According to r2SCAN+rVV10, H2CuSO5 in P-1 has a magnetic moment of 0.11 μB/atom. According to RPBE, Ru3Ga intermetallic in P6_3/mmc has a magnetic moment of 0.20 μB/atom. According to RPBE, a (111)-oriented film of cobalt metal (Co) (about 8 Å thick, with gold in place of the outermost cobalt) has a magnetic moment of 0.83 μB/atom. At the GGA-PBE level, MnCuIn4 in I422 (remark: not the ground state) shows a magnetic moment of 0.41 μB/atom. At the GGA-PBE level, Co3IrC (cobalt iridium carbide) in Pm-3m shows a magnetic moment of 0.92 μB/atom. According to GGA-PBE, the (110) facet of K2MgMnF6 (potassium magnesium manganese fluoride) in C2/m (t_film = 12.4 Å) has a magnetic moment of 0.50 μB/atom. At the GGA-PBE level, ordered Hf0.25Zr0.75Mn2 in P3m1 shows a magnetic moment of 0.37 μB/atom. According to GGA-PBEsol, TiTaO4 in P4/mmm has a magnetic moment of 0.16 μB/atom. At the PW91 level, IrCo2Al intermetallic in Immm shows a magnetic moment of 0.85 μB/atom. According to GGA-PBE, a nanosheet of VSnS2Se2 in C2/m (number of layers: 2) has a magnetic moment of 0.15 μB/atom. At the WC level, MnPdGe (manganese palladium germanide) in P-62m shows a magnetic moment of 1.09 μB/atom. When MnPdGe (P-62m) is measured, the saturation moment per atom is 1.167 μB (powder, 6 K, saturation magnetization). At the GGA-PBEsol level, the (110) facet of B2 iron rhodium (t_film = 10.5 Å) shows a magnetic moment of 2.12 μB/atom. According to GGA-PBE, the (110) surface of Fe2CoNi in P4/mmm (4.1 Å film) has a magnetic moment of 2.06 μB/atom. At the GGA-PBEsol level, TiFe3Co2 in Cmmm (remark: doubtful) shows a magnetic moment of 1.54 μB/atom. At the vdW-DF-cx level, the (001) facet of HfVO4 (hafnium vanadium oxide) in P2_1 (t_film = 5.0 Å) shows a magnetic moment of 0.17 μB/atom. At the GGA-PBE level, the (10-10) facet of NiPt intermetallic in R-3m (t_film = 3.9 Å) shows a magnetic moment of 0.59 μB/atom. At the r²SCAN level, Co9Ag2Cu in Pm shows a magnetic moment of 1.36 μB/atom. According to GGA-PBEsol, SrMn2As2 (strontium manganese arsenide) in P-3m1 (remark: not the ground state) has a magnetic moment of 0.92 μB/atom. According to r²SCAN, cubic calcium ruthenium trioxide in Pm-3m has a magnetic moment of 0.41 μB/atom. At the GGA-PBE level, a sheet of PbMnCl2I2 in P2/m (1 layer) shows a magnetic moment of 0.83 μB/atom. At the r²SCAN level, a (101)-oriented film of strontium iron arsenide (SrFe2As2) (about 8 Å thick, with bismuth in place of the outermost arsenic) shows a magnetic moment of 1.07 μB/atom. According to LDA, a (111)-oriented film of metallic silver (Ag) (about 9 Å thick, with iron in place of the outermost silver) has a magnetic moment of 1.51 μB/atom. At the HSE level, scacchite (manganous chloride) (remark: not the ground state) shows a magnetic moment of 1.67 μB/atom. At the GGA-PBEsol level, the (010) facet of CrFeB2 (chromium iron boride) in Pmc2_1 (t_film = 12.2 Å) shows a magnetic moment of 0.60 μB/atom.